Task: estimate the HISS result for WIr (space group I41/amd).
Answer: density of states within about 0.2 eV of the Fermi energy 0.573 states/eV per atom and mean carrier speed at the Fermi energy 5.987 10⁵ m/s

Q: What does PBEsol give for CaPdGa2Ge (space group I4mm)?
A: The density of states within about 0.2 eV of the Fermi energy is 0.323 states/eV per atom, the VRH shear modulus G is 29.99 GPa, the modulus of elasticity (Hill average) is 79.92 GPa, the C11 is 110.3 GPa, the C12 is 42.45 GPa and the C13 is 74.32 GPa.

Task: estimate the PBEsol result for RbBaBO3 (space group C2/m).
Answer: min. optical phonon freq. at Γ (imag. as negative) -78.13 1/cm, relative permittivity ε_r (electronic contribution, averaged over directions) 3.269 and zero-frequency electronic refractive index (directional average) 1.808

Q: What does r2SCAN give for Ba2Se2S (space group Cmc21)?
A: The maximum zone-centre phonon frequency ω_max of the modelled cell is 313.8 1/cm and the mixing enthalpy with respect to Cmc21 Ba2Se3 and Cmc21 Ba2S3 is -20.07 meV atom⁻¹.

Task: estimate the r2SCAN result for Ni3Zn (space group Pm-3m) (keeping the Ni3Al lattice).
Answer: density of states within about 0.2 eV of the Fermi energy 0.667 states/eV per atom, mean carrier speed at the Fermi energy 3.456 10⁵ m/s, degree of spin polarisation around E_F -59.12 % and highest spin moment of any atom 0.522 Bohr magnetons

Task: estimate the HSE06 result for HfVSi2O7 (space group C2) (at 3 GPa).
Answer: highest spin moment of any atom 2.420 Bohr magnetons

Task: estimate the BLYP result for Ag2CdGeSeSTe2 (space group Cm).
Answer: density of states within about 0.2 eV of the Fermi energy 0.076 states/eV per atom

Task: estimate the LDA result for Sn2AlNbO6 (space group Pmm2) (remark: doubtful).
Answer: electron band mass 0.88 m0

Q: What does SevenNet-0+D3(BJ) (machine-learned potential) give for HfGeO4 (space group I-4m2)?
A: The volume per atom is 12.5 A^3/atom.
In the lab, HfGeO4 (I41/a) shows a volume of 10.34 Å³/atom (diffraction).

Q: What does HSE12s+SOC give for TaNbTiSnS8 (space group P-1)?
A: The theoretical band gap is 0.00 eV.

Task: estimate the r2SCAN result for Cu2CdSiSTe3 (space group Cm).
Answer: enthalpy of formation -0.31 eV atom⁻¹

Task: estimate the LDA result for AlTe (space group R-3m) (+1.5% biaxial strain in the (0001) plane).
Answer: theoretical band gap 0.82 eV